Calculated properties

Within HSE06 hybrid DFT, Fe6GeNi3Si2 in No. 44 is found to have a heat of formation of -0.28 eV atom⁻¹.

La4O8Pd3 in No. 139 was studied in DFT (PBEsol), where its heat of formation equals -2.36 eV atom⁻¹.

SnTaZr2 in No. 63 was studied in HSE06 hybrid DFT, where its heat of formation equals -0.30 eV atom⁻¹.

Within r2SCAN meta-GGA, AlCo2Mn in No. 225 is found to have a heat of formation of -0.38 eV atom⁻¹. In experiments on AlCo2Mn (alloy, Pm-3m), the formation enthalpy is -0.2861 eV/atom (298 K, high-temperature direct synthesis calorimetry).

Ge2LaNbO8 in No. 119 was studied in DFT-LDA, where its heat of formation equals -2.55 eV atom⁻¹.

TaPt6Al in P4/mmm was studied in MACE-MPA-0 (machine-learned potential), where its heat of formation equals -0.73 eV atom⁻¹.

Within AM05, C2K2MgO6 in No. 166 (remark: doubtful: it includes the strain energy of another functional's geometry) is found to have a heat of formation of -1.95 eV atom⁻¹.

AsBaO3 in No. 225 was studied in DFT-LDA, where its heat of formation equals -2.31 eV atom⁻¹.

CuPt2Zn in No. 47 was studied in WC, where its heat of formation equals -0.38 eV atom⁻¹.

Within HSE06 hybrid DFT, TlNaTeBr4Cl2 in C2 is found to have a heat of formation of -0.91 eV atom⁻¹.

RbKAuBi in P21/m was studied in r²SCAN+D4 (remark: doubtful: it includes the strain energy of another functional's geometry), where its heat of formation equals -0.48 eV atom⁻¹.

Within PET-OMat-S (machine-learned potential), BeS2SeTeZn3 in No. 25 is found to have a heat of formation of -0.68 eV atom⁻¹.

Te4Ti3 in No. 166 was studied in vdW-DF-C09 (remark: doubtful: it includes the strain energy of another functional's geometry), where its heat of formation equals -0.50 eV atom⁻¹.

CaScSeTe in No. 160 was studied in TPSS (remark: doubtful: it includes the strain energy of another functional's geometry), where its heat of formation equals -1.66 eV atom⁻¹.

AuCa2NPt in No. 123 was studied in DFT-LDA, where its heat of formation equals -0.89 eV atom⁻¹.

Within r²SCAN+D3(BJ), N3TaZr2 in No. 71 is found to have a heat of formation of -1.70 eV atom⁻¹.